Simulation summary

[DFT (PBEsol)] Ga4PAs3 [R3m]: calculated largest spacing between adjacent energy levels near the Fermi level = 0.675 eV, calculated gap between the highest occupied and lowest unoccupied levels = 0.675 eV; vs experiment: Ga4PAs3 (alloy, F-43m): band gap 1.72 eV (film, photoluminescence)
[DFT (PBE)] rhombohedral Ge1 S1 Sn1 Te1 [R3m], phosphorus at the sulfur position, 1 out of 7: calculated largest spacing between adjacent energy levels near the Fermi level = 0.351 eV, calculated gap between the highest occupied and lowest unoccupied levels = 0.000 eV
[DFT (PBE)] monoclinic In2 N5 Sc3 [C2/m], oxygen at the nitrogen position (site 1 of 3), 1 out of 15: calculated largest spacing between adjacent energy levels near the Fermi level = 1.541 eV, calculated gap between the highest occupied and lowest unoccupied levels = 0.000 eV
[HSE06@PBE] orthorhombic Cs2 O3 Pb1 [Cmcm], neutral vacant oxygen site (3-fold site), 36 atoms per supercell: calculated largest spacing between adjacent energy levels near the Fermi level = 2.647 eV, calculated gap between the highest occupied and lowest unoccupied levels = 2.647 eV
[r2SCAN meta-GGA] trigonal As3 B2 Ga1 [P3m1]: calculated largest spacing between adjacent energy levels near the Fermi level = 0.227 eV, calculated gap between the highest occupied and lowest unoccupied levels = 0.227 eV
[DFT-LDA] rhombohedral Al1 Ga3 O6 [R3], neutral aluminum-on-gallium antisite (site 1 of 3), 40 atoms per supercell: calculated largest spacing between adjacent energy levels near the Fermi level = 2.965 eV, calculated gap between the highest occupied and lowest unoccupied levels = 2.965 eV; vs experiment: Al0.5Ga1.5O3 (alloy, monoclinic beta, C2/m): band gap 5.15 eV (film, XPS energy loss onset)
[r²SCANh] trigonal Be1 Cd3 S6 Zn2 [P3m1], bismuth at the cadmium position (site 1 of 3), 1 out of 9: calculated largest spacing between adjacent energy levels near the Fermi level = 1.737 eV, total spin moment per cell = 1 μ_B, largest local spin magnetic moment μ_spin = 0.294 μ_B
[HSE06@PBE] orthorhombic S3 Se1 Te1 Zn5 [Imm2], neutral selenium-on-sulfur antisite (site 2 of 3), 30 atoms per supercell: calculated largest spacing between adjacent energy levels near the Fermi level = 1.998 eV, calculated gap between the highest occupied and lowest unoccupied levels = 1.998 eV